Calculated properties

G0W0@r2SCAN run on In2 S1 Te2 (#9) finished: G0W0 onset of fast impact ionisation for electrons = 5.35 eV, fast impact ionisation onset E_onset for holes (G₀W₀) = 4.1 eV, G_0W_0 lifetime τe at E − E_CBM = 15 eV = 0.52 fs, calculated G0W0 band gap used for the impact ionization rates = 2.19 eV
G0W0@r2SCAN run on CaGeTe2 (R-3m) finished: G0W0 onset of fast impact ionisation for electrons = 4.45 eV, calculated G0W0 band gap used for the impact ionization rates = 2.21 eV, fast impact ionisation onset E_onset for holes (G₀W₀) = 3.9 eV, G_0W_0 lifetime τe at E − E_CBM = 15 eV = 0.38 fs
G0W0@r2SCAN run on ordered Mg0.25Hg0.75S (#215) finished: G0W0 onset of fast impact ionisation for electrons = 7.14 eV, calculated G0W0 band gap used for the impact ionization rates = 1.48 eV, fast impact ionisation onset E_onset for holes (G₀W₀) = 4.2 eV, G_0W_0 lifetime τe at E − E_CBM = 15 eV = 0.65 fs
G0W0@r2SCAN run on Al1 In1 S3 (#169) finished: G0W0 onset of fast impact ionisation for electrons = 7.34 eV, calculated G0W0 band gap used for the impact ionization rates = 3.94 eV, fast impact ionisation onset E_onset for holes (G₀W₀) = 4.8 eV, G_0W_0 lifetime τe at E − E_CBM = 15 eV = 0.64 fs
G0W0@r2SCAN run on As3 Cs1 O12 Zr2 (#167) finished: G0W0 onset of fast impact ionisation for electrons = 10.01 eV, calculated G0W0 band gap used for the impact ionization rates = 7.61 eV, fast impact ionisation onset E_onset for holes (G₀W₀) = 17.6 eV, G_0W_0 lifetime τe at E − E_CBM = 15 eV = 2.31 fs
G0W0@r2SCAN run on ordered In0.25Al0.75P (#215) finished: G0W0 onset of fast impact ionisation for electrons = 6.23 eV, calculated G0W0 band gap used for the impact ionization rates = 2.68 eV, fast impact ionisation onset E_onset for holes (G₀W₀) = 5.3 eV, G_0W_0 lifetime τe at E − E_CBM = 15 eV = 0.48 fs
G0W0@r2SCAN run on BaTi4O9 (Pmmn) finished: G0W0 onset of fast impact ionisation for electrons = 8.88 eV, calculated G0W0 band gap used for the impact ionization rates = 4.67 eV, fast impact ionisation onset E_onset for holes (G₀W₀) = 10.6 eV, G_0W_0 lifetime τe at E − E_CBM = 15 eV = 0.80 fs; vs experiment: band gap = 3.7 eV
G0W0@r2SCAN run on sillenite-type Bi12TiO20 finished: G0W0 onset of fast impact ionisation for electrons = 7.16 eV, calculated G0W0 band gap used for the impact ionization rates = 3.71 eV, fast impact ionisation onset E_onset for holes (G₀W₀) = 7.6 eV, G_0W_0 lifetime τe at E − E_CBM = 15 eV = 0.86 fs; vs experiment: band gap = 3.1 eV (sillenite, single crystal)
G0W0@r2SCAN run on As1 P1 Sn1 Zn1 (#24) finished: G0W0 onset of fast impact ionisation for electrons = 5.13 eV, calculated G0W0 band gap used for the impact ionization rates = 1.20 eV, fast impact ionisation onset E_onset for holes (G₀W₀) = 4.6 eV, G_0W_0 lifetime τe at E − E_CBM = 15 eV = 0.51 fs
G0W0@r2SCAN run on Mo4 O19 Sr7 (#12) finished: G0W0 onset of fast impact ionisation for electrons = 8.78 eV, calculated G0W0 band gap used for the impact ionization rates = 3.95 eV, fast impact ionisation onset E_onset for holes (G₀W₀) = 4.7 eV, G_0W_0 lifetime τe at E − E_CBM = 15 eV = 1.31 fs
G0W0@r2SCAN run on O4 Sb1 Ta1 (#52) finished: G0W0 onset of fast impact ionisation for electrons = 7.37 eV, calculated G0W0 band gap used for the impact ionization rates = 4.69 eV, fast impact ionisation onset E_onset for holes (G₀W₀) = 7.4 eV, G_0W_0 lifetime τe at E − E_CBM = 15 eV = 1.01 fs; vs experiment: O4 Sb1 Ta1 (Pna21): band gap = 3.7 eV (powder, diffuse reflectance)
G0W0@r2SCAN run on ordered CdTe0.5Se0.5 (#115) finished: G0W0 onset of fast impact ionisation for electrons = 6.99 eV, calculated G0W0 band gap used for the impact ionization rates = 1.59 eV, fast impact ionisation onset E_onset for holes (G₀W₀) = 7.6 eV, G_0W_0 lifetime τe at E − E_CBM = 15 eV = 0.61 fs
G0W0@r2SCAN run on Cl6 Li2 Ti1 (#162) finished: G0W0 onset of fast impact ionisation for electrons = 7.3 eV, calculated G0W0 band gap used for the impact ionization rates = 4.45 eV, fast impact ionisation onset E_onset for holes (G₀W₀) = 13.7 eV, G_0W_0 lifetime τe at E − E_CBM = 15 eV = 0.89 fs
G0W0@r2SCAN run on BeCdSi2P4 (I-4) finished: G0W0 onset of fast impact ionisation for electrons = 5.56 eV, calculated G0W0 band gap used for the impact ionization rates = 2.25 eV, fast impact ionisation onset E_onset for holes (G₀W₀) = 4.8 eV, G_0W_0 lifetime τe at E − E_CBM = 15 eV = 0.53 fs
G0W0@r2SCAN run on Cl5 In2 Sc1 (#15) finished: G0W0 onset of fast impact ionisation for electrons = 7.07 eV, calculated G0W0 band gap used for the impact ionization rates = 4.23 eV, fast impact ionisation onset E_onset for holes (G₀W₀) = 15.0 eV, G_0W_0 lifetime τe at E − E_CBM = 15 eV = 0.73 fs
G0W0@r2SCAN run on Ba1 Br1 N1 Sr1 (#160) finished: G0W0 onset of fast impact ionisation for electrons = 5.44 eV, calculated G0W0 band gap used for the impact ionization rates = 2.86 eV, fast impact ionisation onset E_onset for holes (G₀W₀) = 10.5 eV, G_0W_0 lifetime τe at E − E_CBM = 15 eV = 0.64 fs
G0W0@r2SCAN run on Ge1 I2 Y2 (#166) finished: G0W0 onset of fast impact ionisation for electrons = 3.74 eV, calculated G0W0 band gap used for the impact ionization rates = 0.83 eV, fast impact ionisation onset E_onset for holes (G₀W₀) = 4.4 eV, G_0W_0 lifetime τe at E − E_CBM = 15 eV = 0.46 fs
G0W0@r2SCAN run on InAl2N3 (Cmc21) finished: G0W0 onset of fast impact ionisation for electrons = 10.19 eV, calculated G0W0 band gap used for the impact ionization rates = 3.96 eV, fast impact ionisation onset E_onset for holes (G₀W₀) = 11.7 eV, G_0W_0 lifetime τe at E − E_CBM = 15 eV = 1.43 fs
G0W0@r2SCAN run on Br4 Cs1 Nb1 O1 (#5) finished: G0W0 onset of fast impact ionisation for electrons = 9.11 eV, calculated G0W0 band gap used for the impact ionization rates = 4.31 eV, fast impact ionisation onset E_onset for holes (G₀W₀) = 13.4 eV, G_0W_0 lifetime τe at E − E_CBM = 15 eV = 1.82 fs
G0W0@r2SCAN run on 8H-silicon carbide (#186) finished: G0W0 onset of fast impact ionisation for electrons = 9.09 eV, calculated G0W0 band gap used for the impact ionization rates = 3.02 eV, fast impact ionisation onset E_onset for holes (G₀W₀) = 6.8 eV, G_0W_0 lifetime τe at E − E_CBM = 15 eV = 1.21 fs; vs experiment: band gap = 2.8 eV (8-layer polytype, optical)
G0W0@r2SCAN run on ordered CdTe0.5S0.5 (#115) finished: G0W0 onset of fast impact ionisation for electrons = 7.24 eV, calculated G0W0 band gap used for the impact ionization rates = 1.64 eV, fast impact ionisation onset E_onset for holes (G₀W₀) = 7.5 eV, G_0W_0 lifetime τe at E − E_CBM = 15 eV = 0.63 fs
G0W0@r2SCAN run on Ga4SbAs3 (P-43m) finished: G0W0 onset of fast impact ionisation for electrons = 5.5 eV, calculated G0W0 band gap used for the impact ionization rates = 0.89 eV, fast impact ionisation onset E_onset for holes (G₀W₀) = 4.5 eV, G_0W_0 lifetime τe at E − E_CBM = 15 eV = 0.54 fs; vs experiment: GaAs0.75Sb0.25 (alloy, F-43m): band gap = 1.08 eV (film, 300 K, photoemission)
G0W0@r2SCAN run on ordered ZnSnSb1.5P0.5 (#5) finished: G0W0 onset of fast impact ionisation for electrons = 4.04 eV, calculated G0W0 band gap used for the impact ionization rates = 0.57 eV, fast impact ionisation onset E_onset for holes (G₀W₀) = 3.5 eV, G_0W_0 lifetime τe at E − E_CBM = 15 eV = 0.48 fs
G0W0@r2SCAN run on Rb3 S1 Se2 (#189) finished: G0W0 onset of fast impact ionisation for electrons = 9.22 eV, calculated G0W0 band gap used for the impact ionization rates = 3.25 eV, fast impact ionisation onset E_onset for holes (G₀W₀) = 9.9 eV, G_0W_0 lifetime τe at E − E_CBM = 15 eV = 1.08 fs
G0W0@r2SCAN run on Bi1 Br6 Cs2 Na1 (#225) finished: G0W0 onset of fast impact ionisation for electrons = 8.78 eV, calculated G0W0 band gap used for the impact ionization rates = 5.11 eV, fast impact ionisation onset E_onset for holes (G₀W₀) = 9.5 eV, G_0W_0 lifetime τe at E − E_CBM = 15 eV = 1.40 fs
G0W0@r2SCAN run on zinc-blende gallium antimonide (#216) finished: G0W0 onset of fast impact ionisation for electrons = 4.79 eV, calculated G0W0 band gap used for the impact ionization rates = 0.77 eV, fast impact ionisation onset E_onset for holes (G₀W₀) = 4.2 eV, G_0W_0 lifetime τe at E − E_CBM = 15 eV = 0.49 fs; vs experiment: band gap = 0.72 eV (sphalerite)
G0W0@r2SCAN run on Mo1 O12 Se3 Y2 (#2) finished: G0W0 onset of fast impact ionisation for electrons = 9.46 eV, calculated G0W0 band gap used for the impact ionization rates = 5.04 eV, fast impact ionisation onset E_onset for holes (G₀W₀) = 10.6 eV, G_0W_0 lifetime τe at E − E_CBM = 15 eV = 1.47 fs
G0W0@r2SCAN run on beta-hafnium molybdate (#15) finished: G0W0 onset of fast impact ionisation for electrons = 8.71 eV, calculated G0W0 band gap used for the impact ionization rates = 4.84 eV, fast impact ionisation onset E_onset for holes (G₀W₀) = 17.0 eV, G_0W_0 lifetime τe at E − E_CBM = 15 eV = 1.32 fs
G0W0@r2SCAN run on Cs1 Na1 S1 (#129) finished: G0W0 onset of fast impact ionisation for electrons = 7.86 eV, calculated G0W0 band gap used for the impact ionization rates = 4.55 eV, fast impact ionisation onset E_onset for holes (G₀W₀) = 8.3 eV, G_0W_0 lifetime τe at E − E_CBM = 15 eV = 1.01 fs
G0W0@r2SCAN run on P8 Ra1 (#2) finished: G0W0 onset of fast impact ionisation for electrons = 4.34 eV, calculated G0W0 band gap used for the impact ionization rates = 1.63 eV, fast impact ionisation onset E_onset for holes (G₀W₀) = 4.2 eV, G_0W_0 lifetime τe at E − E_CBM = 15 eV = 0.47 fs
G0W0@r2SCAN run on orthorhombic stannous tungstate finished: G0W0 onset of fast impact ionisation for electrons = 6.02 eV, calculated G0W0 band gap used for the impact ionization rates = 2.94 eV, fast impact ionisation onset E_onset for holes (G₀W₀) = 6.0 eV, G_0W_0 lifetime τe at E − E_CBM = 15 eV = 0.94 fs; vs experiment: band gap = 1.7 eV (α, orthorhombic)
G0W0@r2SCAN run on Mo2 Ru1 Se4 (#1) finished: G0W0 onset of fast impact ionisation for electrons = 3.03 eV, fast impact ionisation onset E_onset for holes (G₀W₀) = 2.9 eV, G_0W_0 lifetime τe at E − E_CBM = 15 eV = 0.55 fs, calculated G0W0 band gap used for the impact ionization rates = 0.82 eV; vs experiment: Mo2 Ru1 Se4 (Chevrel phase, R-3): band gap = 1.3 eV